We ran GW (G₀W₀@r2SCAN) on RhBO3 in R-3c (start: r²SCAN) and found that its computed band gap is 2.79 eV. We ran DFT (PBE) on BaTh2Ir3 in Cmcm and found that its computed band gap is 0.00 eV. We ran DFT (r2SCAN) on NiAs-type AuSn and found that its computed band gap is 0.00 eV. As measured, AuSn (P63/mmc) has a band gap of 0 eV (B8_1, a metal, no gap). When Rb2SnO2 in P21/c, #14 is calculated with r2SCAN+rVV10, the computed band gap is 2.10 eV. When Li2NH in Cmcm, #63 is calculated with r2SCAN+rVV10, the computed band gap is 2.70 eV. When TmBO3 in Cmcm is calculated with DFT (r2SCAN) (remark: 4f levels left out), the computed band gap is 6.23 eV. We ran GW (G₀W₀@r2SCAN) on IrBO3 in R-3c, #167 (start: r²SCAN) and found that its computed band gap is 3.48 eV. We ran DFT (r2SCAN) on Ir2PdPt2 in I4/mmm, #139 and found that its computed band gap is 0.00 eV. When LaWN3 in R3c is calculated with hybrid DFT (HSE06), the computed band gap is 2.03 eV. In experiments on it, the band gap is 1.2 eV (powder). We ran hybrid DFT (HSE06) on Na2SnSe2 in Pnma and found that its computed band gap is 1.73 eV. We ran r2SCAN+rVV10 on BiScGeTe4 in C2/m, #12 and found that its computed band gap is 0.65 eV. We ran hybrid DFT (HSE06) on KCuTe in P-6m2 and found that its computed band gap is 1.62 eV. We ran hybrid DFT (HSE06) on HgWO4 in C2/c, #15 and found that its computed band gap is 3.72 eV. We ran DFT (r2SCAN) on Rb2ZrO3 in Pnma, #62 and found that its computed band gap is 4.27 eV. When ordered Na0.5Li1.5Se in P-4m2, #115 is calculated with hybrid DFT (HSE06), the computed band gap is 3.85 eV. When ordered Sr0.25Ca0.75O in R-3m, #166 is calculated with DFT (r2SCAN), the computed band gap is 3.98 eV.